DFT results

K2Nb5O8 (space group P4/mmm) / r2SCAN meta-GGA / formation energy: -2.38 eV/atom
SrIr4Al2Si2 (space group I4/mmm) / r2SCAN meta-GGA / ρ: 11.29 g cm⁻³ / formation energy with respect to competing phases: 24 meV per atom / atomization energy per atom: 6.17 eV/atom / D(EF): 0.19 per eV per atom
gallium tantalum oxide (GaTaO3) (space group Pm-3m) / HSE06 hybrid DFT / magnetic moment per atom: 0.00 μB/atom
ZnMoN2 (space group P63mc), neutral N vacancy, N-rich / r2SCAN meta-GGA / formation enthalpy: 2.71 eV
SrGeO3 (space group P-1) / HSEsol / formation energy: -2.44 eV/atom
InBeMgAsTe2 (space group P6_3mc) / HSE06 hybrid DFT / computed E_gap: 1.99 eV
WScMnLiO6 (space group R3) / HSE06 hybrid DFT / computed E_gap: 3.48 eV
CoP (space group Pnma) / r2SCAN meta-GGA / shear modulus: 119 GPa / Young's modulus: 297 GPa
cobalt beryllium silicide (Co2BeSi) (space group Fm-3m), (111) surface / r2SCAN meta-GGA / surface energy: 2.98 J m-2
YCaSrKTe4 (space group R3m) / r2SCAN+rVV10 / volume: 35.3 Å3/atom
HgZn2BeO4 (space group Pmn21) / HSE06 hybrid DFT / magnetic moment per atom: 0.00 μB/atom
V2MgRb2Cs4PoO8 (space group P-3m1) / r2SCAN meta-GGA / shear modulus: 11 GPa / Young's modulus: 29 GPa
ScOF (space group Pmmn) / r2SCAN+rVV10 / magnetic moment per atom: 0.00 μB/atom
intermetallic ZrNi4Cd (space group F-43m) / r2SCAN meta-GGA / magnetic moment per atom: 0.00 μB/atom
tungsten sulfide (WS2) (space group P6_3/mmc), (0001) surface / r2SCAN+rVV10 / electron affinity Eea calculated with a semilocal XC functional: 4.20 eV / semilocal ionization energy: 5.07 eV [observed: WS2 (R3m): electron affinity 3.62 eV (film, 1 layer, inverse photoemission with UPS), ionisation energy 5.74 eV (film, 1 layer)]
tantalum vanadium carbide (Ta2V2C3) (space group C2/m), (31-1) surface / r2SCAN meta-GGA / work function: 3.93 eV